DFT results

| formula | space group | case | theory | remark | result | measured |
|---|---|---|---|---|---|---|
| Ga$_3$BP$_3$Sb | Amm2 | - | GGA-PBEsol | - | computed smallest direct gap 0.783 eV | - |
| ordered In$_{0.25}$Al$_{0.25}$Ga$_{0.5}$Te$_{0.25}$Se$_{0.75}$ | Cm | +1.6% biaxial strain in the (100) plane, other dimensions held | HSE06+D3(BJ) | - | computed smallest direct gap 1.193 eV; energy relative to the unstrained cell 4.561 meV/atom; mean in-plane stress, positive in tension 1.686 GPa | - |
| Ca3AsFBr2 | P4/mmm | - | GGA-PBEsol | - | computed smallest direct gap 1.574 eV | - |
| CsScCdBr$_6$ | P312 | - | LAK | - | computed smallest direct gap 3.604 eV | - |
| magnesium germanium nitride | R$\bar{3}$m | - | HSE | - | computed smallest direct gap 4.254 eV | MgGeN2 (Pna21): band gap 4.28 eV (film, optical transmittance) |
| ZrRuTe | F-43m | - | HSE | - | computed smallest direct gap 1.739 eV | - |
| ordered Rb$_{0.5}$K$_{0.5}$LiSe | P4mm | - | HSE | - | computed smallest direct gap 3.440 eV | - |
| In$_7$P$_2$As$_3$Sb$_2$ | R3m | - | HISS | - | computed smallest direct gap 0.227 eV | - |
| CdIn$_2$SnN$_4$ | I$\bar{4}$2m | on the lattice of CdIn2GeN4 | HSE | - | computed smallest direct gap 0.792 eV | - |
| Ga$_2$AlP$_2$As | Imm2 | - | HSE | - | computed smallest direct gap 2.549 eV | - |
| Zn$_2$GaBiO$_6$ | R3 | - | QSGW | - | computed smallest direct gap 2.797 eV | - |
| Pb$_7$S$_3$Se$_4$ | R3m | - | HSE | - | computed smallest direct gap 0.786 eV | - |
| K2MgI4 | I4/mmm | - | HSE | - | computed smallest direct gap 3.796 eV | - |
| ordered Cs$_{0.5}$Rb$_{0.5}$H$_2$N | Pm | - | LAK | - | computed smallest direct gap 2.419 eV | - |
| LuTeF | R$\bar{3}$m | - | r²SCAN | - | computed smallest direct gap 1.305 eV | - |
| Ca$_2$CdIBr$_5$ | Cm | +2.4% uniaxial strain along [010] | r²SCANh+SOC | - | computed smallest direct gap 3.831 eV | - |
| In$_6$GaP$_7$ | R3m | on the lattice of In6GaAs7 | BEEF-vdW | doubtful: the gap is so narrow that the bands may be crossed or inverted | computed smallest direct gap 0.046 eV | - |
| Cs$_2$SICl$_3$Br$_2$ | Fmm2 | - | HSE | - | computed smallest direct gap 2.496 eV | - |
| Cs$_2$SiS$_3$ | C2/m | -2.25% uniaxial strain along [010], other dimensions held | HSE | - | computed smallest direct gap 4.073 eV | - |
| AgAlSe2 | P-4m2 | +0.75% biaxial strain in the (001) plane | mTASK | - | computed smallest direct gap 2.593 eV | unstrained AgAlSe2 (I-42d): band gap 2.5 eV |
| In$_2$AlSb$_3$ | C222$_1$ | - | HSE | - | computed smallest direct gap 0.899 eV | - |
| ScWN$_3$ | Pmc2$_1$ | - | r²SCAN | - | computed smallest direct gap 2.099 eV | - |
| Ga$_4$NAs$_2$Sb | I$\bar{4}$ | - | HSE | - | computed smallest direct gap 0.404 eV | - |
| Cs$_2$ZrBr$_5$I | I4mm | +1.6% biaxial strain in the (100) plane, other dimensions held | HSE | - | computed smallest direct gap 3.444 eV | - |